DFT results

Compound & Symmetry & System & Method & Remark & Result & observed \\
\hline
NaSb & P6$_3$/mmc & starting prototype: wurtzite & PBEsol & - & electronic density of states near the Fermi level (within about 0.2 eV) 0.700 states/eV per atom; energy per atom referenced to the P21/c structure 686.9 meV/atom & - \\
CoNiCu & Cm & -1% uniaxial deformation along [010] & EAM (force field) & - & strain-induced change in total energy 0.721 meV/atom; uniaxial tensile stress (negative in compression) -2.086 GPa & - \\
schuetteite (Hg$_3$SO$_6$) & P3$_1$21 & -1.2% (0001) biaxial strain & r2SCAN+D3(BJ) & - & lattice constant a 7.012 Å; c-axis lattice parameter 10.15 Å; calculated density 8.413 g/cm3; nearest-neighbor distance averaged over all atoms 1.783 Å; minimum distance from O to its nearest neighbors 1.472 Å; maximum distance from O to its first-shell neighbors 2.123 Å & unstrained Hg3SO6 (schuetteite, P3121): density 8.18 g/cm³; unstrained Hg3SO6 (schuetteite, P3121): a = 7.044, c = 10 Å \\
Ru3Ge & Pm-3m & - & LDA & without LO-TO splitting & highest phonon wavenumber at q = 0 (without LO–TO splitting) 218 cm^-1 & - \\
Na3LiBr4 & P-43m & - & vdW-DF & - & average volume per atom 34.3 Å³/atom & - \\
rock-salt RbF & - & - & PBE & doubtful & orientationally averaged effective hole mass (harmonic average) 3.283 m₀ & - \\
YFe$_3$ & R-3m & - & PBEsol & - & electronic density of states near the Fermi level (within about 0.4 eV) 1.040 states/eV per atom; spin polarization near the Fermi level -11.15 %; largest atomic spin magnetic moment 1.950 μ_B & ordered moment 1.77 μB (polycrystal, for Fe, 2 K, mean over Fe sites) \\
InGaBiI & P6$_3$mc & - & PET-OMAD-S (machine-learned potential) & - & average volume per atom 35.3 Å³/atom & - \\